TaBiSr2O6 (R-3), +3% (0001) biaxial strain, out-of-plane dimension fixed
functional: PBEsol
remark: without LO-TO splitting
top optical phonon: 704 cm-1

SnGe (F-43m)
functional: vdW-DF-cx
remark: without LO-TO splitting
top optical phonon: 233 cm-1

PdCo4Ni5 (P4/m)
functional: MACE-MPA-0 (machine-learned potential)
remark: without LO-TO splitting
top optical phonon: 268 cm-1

Al2CoRu (P4/mmm), (001)-plane biaxial strain: -0.8%
functional: r2SCAN
remark: without LO-TO splitting
top optical phonon: 394 cm-1

ordered Cd0.2Hg0.8S (R3m)
functional: Stillinger-Weber (force field)
remark: without LO-TO splitting
top optical phonon: 367 cm-1

SnCuNi2 (Pmm2)
functional: MACE-MPA-0 (machine-learned potential)
remark: without LO-TO splitting
top optical phonon: 220 cm-1

ordered Hf0.5Ti0.5Si0.5Ge0.5O4 (I-4m2)
functional: SevenNet-0 (machine-learned potential)
remark: without LO-TO splitting
top optical phonon: 913 cm-1

HgCsSb (P63/mmc)
functional: PBEsol
remark: without LO-TO splitting
top optical phonon: 134 cm-1

ordered SnS0.5Se0.25Te0.25 (C2/m)
functional: MACE-MPA-0 (machine-learned potential)
remark: without LO-TO splitting
top optical phonon: 163 cm-1

zinc-blende GaP (F-43m), +1.6% biaxial strain in the (001) plane
functional: PBE+D3
remark: without LO-TO splitting
top optical phonon: 352 cm-1
experiment: unstrained GaP (F-43m): highest zone-centre phonon = 364.2 cm⁻¹ (far-infrared ellipsometry)

ordered PbHf0.5Ti0.5O3 (P4mm)
functional: PBE
remark: without LO-TO splitting
top optical phonon: 747 cm-1

Pd2Ca (Fd-3m), at the lattice parameters of BaPd2
functional: PBEsol
remark: without LO-TO splitting
top optical phonon: 183 cm-1

tetragonal LaOBiS2
functional: r2SCAN+rVV10
remark: without LO-TO splitting
top optical phonon: 505 cm-1

CrTiN2 (Pmm2)
functional: SevenNet-l3i5 (machine-learned potential)
remark: without LO-TO splitting
top optical phonon: 669 cm-1

AuNa2KO2 (I4mm)
functional: MACE-MPA-0 (machine-learned potential)
remark: without LO-TO splitting
top optical phonon: 492 cm-1

Ba2PbSnO6 (P4/mmm)
functional: PW91
remark: without LO-TO splitting
top optical phonon: 613 cm-1

TiSiO4 (Cmmm), uniaxial strain ε = +2% along [001]
functional: PBE
remark: without LO-TO splitting
top optical phonon: 821 cm-1

Sn2CO2, free-standing 2D crystal, +6% in-plane biaxial strain
functional: WC
remark: without LO-TO splitting
top optical phonon: 630 cm-1

AlIn5Pt3 (P3m1)
functional: MACE-MPA-0 (machine-learned potential)
remark: without LO-TO splitting
top optical phonon: 207 cm-1

ordered Mg0.4Zn0.6S0.8Se0.2 (R3m)
functional: PET-MAD-S 1.6 (machine-learned potential)
remark: without LO-TO splitting
top optical phonon: 401 cm-1

GeBi2Te4 (R-3m), (0001)-plane biaxial strain: -3%
functional: optB88-vdW
remark: without LO-TO splitting
top optical phonon: 156 cm-1
experiment: unstrained GeBi2Te4 (R-3m): highest zone-centre phonon = 152 cm⁻¹ (single crystal, 300 K, Raman scattering)

MoP (P-6m2), -2.4% biaxial strain in the (0001) plane, other dimensions held
functional: PET-MAD-S 1.6 (machine-learned potential)
remark: without LO-TO splitting
top optical phonon: 386 cm-1
experiment: unstrained MoP (P-6m2): highest zone-centre phonon = 409 cm⁻¹ (single crystal, Raman at room temperature)

rock-salt PbSe, (001)-plane biaxial strain: -1.6%
functional: PW91
remark: without LO-TO splitting
top optical phonon: 64 cm-1
experiment: unstrained PbSe (NaCl type, Fm-3m): zone-centre TO phonon = 44 cm⁻¹ (77 K)

TiNb3O8 (Cmmm)
functional: MACE-MPA-0 (machine-learned potential)
remark: without LO-TO splitting
top optical phonon: 613 cm-1